PET-OMAD-S (machine-learned potential) gives Hg8S5Se3 [P3m1] (-0.8% uniaxial strain along [0001]) a cell volume per atom of 26.5 Å^3/atom. DFT-PBE predicts that SnCO4 [I-4] (-1.2% biaxial strain in the (001) plane) has a frequency of the lowest Γ-point optical mode (negative values denote imaginary frequencies) of 145.5 cm^-1, a mean electronic dielectric constant ε_∞ of 3.451, a mean long-wavelength refractive index of 1.858 and an optical anisotropy Δn (n_e − n_o) of 0.029. DFT-PBEsol predicts that the vanadium niobium oxide VNbO4 [Cmmm] (-3% [100] uniaxial strain, lateral dimensions fixed) has a ⟨d_NN⟩ of 1.946 Å, a minimum distance from Nb to its nearest neighbors of 1.948 Å and a distance from niobium to the furthest atom in its first coordination sphere of 2.006 Å. MACE-MPA-0 (machine-learned potential) predicts that intermetallic AgCu2Ga [P4/mmm] (remark: doubtful: it relaxed to a cell whose proportions differ from the given one's by over 8%) has a formation energy per atom of -0.02 eV per atom. PET-OMat-S (machine-learned potential) predicts that intermetallic Ag2In2Bi [P3m1] has an elastic stiffness constant C11 of 54.18 GPa, an elastic stiffness constant C12 of 52.64 GPa, an elastic stiffness constant C13 of 42.57 GPa, an elastic stiffness constant C33 of 56.18 GPa and an elastic stiffness constant C44 of 3.86 GPa. SevenNet-l3i5+D3(BJ) (machine-learned potential) gives ZnAl2SnO6 [P-3m1] a VRH shear modulus G of 55.71 GPa, a Hill Young's modulus E_H of 142.2 GPa, an elastic stiffness constant C11 of 286.9 GPa, an elastic stiffness constant C12 of 125.3 GPa, an elastic stiffness constant C13 of 69.14 GPa and an elastic stiffness constant C33 of 81.08 GPa. MACE-MPA-0 (machine-learned potential) gives intermetallic GdPd3 [Pm-3m] (biaxial ε_∥ = +1.6%, (110) plane) a cell volume per atom of 18.5 Å^3/atom. Experimentally, unstrained GdPd3 (Pm-3m) has a volume of 16.98 Å³/atom (diffraction). SevenNet-l3i5 (machine-learned potential) predicts that the sodium silver chloride Na2Ag3Cl5 [C2/m] (biaxial ε_∥ = -3%, (100) plane) has a cell volume per atom of 22.1 Å^3/atom. DFT (LDA) gives Ga4P3N [Amm2] a cell volume per atom of 17.3 Å^3/atom. PET-OMat-S (machine-learned potential) gives ordered PbS0.5Se0.5 [P4/mmm] an energy relative to the Pmmm phase of 5.95 meV atom⁻¹. DFT (LDA) gives intermetallic Ti2MnFe [P4/mmm] a density of electronic states g(E) within roughly 0.2 eV on either side of the Fermi level of 0.760 states/eV per atom, a Fermi-surface average of v_F of 3.556 10⁵ m/s, an electron spin polarization in an energy window around E_F of -17.66 % and a maximum spin magnetic moment on a single atom of 0.424 Bohr magnetons. DFT-PBE predicts that Ag has a bulk modulus of 93 GPa. As measured, it has a bulk modulus of 103.6 GPa (single crystal, from (C11+2C12)/3, ultrasonic). DFT-PBE gives ScSn2BiO6 [Imm2] (remark: doubtful: the gap is so narrow that the bands may be inverted) a hole effective mass m_h* harmonically averaged over directions of 0.920 m0. WC gives the barium tin zirconium oxide BaSnZr2O6 [P4/mmm] (remark: doubtful: it includes the strain energy of another functional's geometry) a formation energy per atom of -2.89 eV per atom. DFT-PBE gives BaCd2Sb2 [P-3m1] a D_calc of 6.000 g cm⁻³, a ⟨d_NN⟩ of 3.057 Å, a length of lattice vector a of 4.872 Å, a c-axis lattice parameter of 8.156 Å and a mean bond length between the Sb site and its 4 nearest neighbours of 2.956 Å. In the lab, BaCd2Sb2 (P-3m1) shows a = 4.77, c = 8.08 Å (single crystal, single-crystal X-ray diffraction). mBJ gives Cd3HgSe2Te2 [P3m1] a computed bandgap of 0.73 eV. DFT-PBEsol predicts that CdZnSSe [P3m1] has a formation energy per atom of -0.60 eV per atom. DFT-PBE gives the barium hafnium tin oxide Ba3HfSn2O9 [P4/mmm] (biaxial ε_∥ = -3%, (001) plane) a computed bandgap of 1.54 eV. DFT-PBE predicts that alpha-quartz SiO2 [P3221] (+2% uniaxial strain along [0001]) has a static relative permittivity of 4.6. Experiment gives unstrained SiO2 (quartz, P3121) a static permittivity of 4.52. SevenNet-0 (machine-learned potential) predicts that SrMg2CO [P3m1] (biaxial ε_∥ = -0.8%, (10-10) plane) (remark: without LO-TO splitting) has a highest-frequency Γ mode without LO–TO splitting of 538 cm^-1. PET-OMAD-S (machine-learned potential) predicts that the lead titanium zirconium oxide Pb2TiZrO6 [P4/mmm] (at p = 4.5 GPa) has a cell volume per atom of 12.8 Å^3/atom. DFT-PBEsol predicts that Mg4GeSiO8 [F-43m] has a static relative permittivity of 8.3. DFT-PBEsol predicts that TiSiO4 [P2] (biaxial ε_∥ = -3%, (100) plane) has a cell volume per atom of 15.0 Å^3/atom. DFT-PBEsol predicts that FeCoNi6 [P4/mmm] has a density of electronic states g(E) within roughly 0.2 eV on either side of the Fermi level of 1.288 states/eV per atom, an electron spin polarization in an energy window around E_F of -76.22 % and a maximum spin magnetic moment on a single atom of 2.792 Bohr magnetons.